Computed values

## MnGe2O5 [Pnma]
HSE06 hybrid DFT results
cell volume per atom: 13.0 A^3/atom

## Ge3TeSe2 [P3m1]
HSE06+D3 results
cell volume per atom: 24.3 A^3/atom

## TiZnLi2O4 [Pmn21]
r²SCANh results
cell volume per atom: 11.0 A^3/atom

## Pt10CsAs3 [Amm2]
r2SCAN meta-GGA results
cell volume per atom: 18.8 A^3/atom

## Bi2Tl [P6/mmm]
GGA-PBEsol results
cell volume per atom: 30.6 A^3/atom

## In2Ge3SiS2 [P3m1]
r²SCAN+rVV10 results
cell volume per atom: 24.2 A^3/atom

## ScSe2 [C2/m]
r2SCAN meta-GGA results
cell volume per atom: 24.4 A^3/atom

## tungsten sulfoselenide (WSeS) [P31m]
r²SCAN+rVV10 results
cell volume per atom: 20.2 A^3/atom

## ScB3C3 [P-62m]
r2SCAN meta-GGA results
cell volume per atom: 10.3 A^3/atom

## SrZnSb2 [Pnma]
r²SCAN+rVV10 results
cell volume per atom: 27.6 A^3/atom
observed: volume 28.08 Å³/atom (diffraction)

## Na11Bi5O11 [Cm]
r²SCAN+rVV10 results
cell volume per atom: 16.4 A^3/atom

## CoZrGe [Pnma]
r2SCAN meta-GGA results
cell volume per atom: 15.6 A^3/atom